First-principles data

ZrNiGe2 (P4/nmm)
functional: r²SCAN
remark: the magnetic order is undecided
largest local moment: 0.51 μ_B
net magnetization: 0.11 T
abs((N_↑ − N_↓)/(N_↑ + N_↓)) at E_F: 10 %
E(lowest non-FM order) − E(FM): 0.0 meV per magnetic atom

Sr3Ga2O6 (R-3)
functional: evGW0 from r2SCAN
E_g^dir (evGW₀): 5.60 eV

YInTe3 (R3m)
functional: r2SCAN+rVV10
volume per atom: 35.3 Å³ per atom

Y4PbS2 (Cmcm)
functional: r²SCAN
ΔE_f: -1.56 eV atom⁻¹

cubic BaSnO3
functional: AFQMC on the volume (with the RPA's size correction)
AFQMC equilibrium volume: 13.91 Å³ per atom
auxiliary-field quantum Monte Carlo correction to the volume: -0.4 %
AFQMC bulk modulus: 163 GPa
expt.: volume 13.87 Å³/atom (diffraction), bulk modulus 178 GPa (cubic perovskite, powder, high-pressure x-ray diffraction)

sulvanite-type Cu3VTe4, temperature: 300, doping: 20
functional: scattering in proportion to the density of states in r2SCAN with spin-orbit coupling
thermopower at 300 K for electron doping of 10²⁰ cm⁻³ in the DOS scattering model: -256 μV K⁻¹
Seebeck coefficient α at 300 K for 10²⁰ cm⁻³ hole doping with relaxation time τ ∝ 1/DOS: 61 μV K⁻¹

BaNb8O14 (Pbam)
functional: r²SCAN
shear modulus: 113 GPa
Young's modulus: 283 GPa

Zn2GeSiP4 (I-4)
functional: r2SCAN+rVV10
shear modulus: 57 GPa
Young's modulus: 142 GPa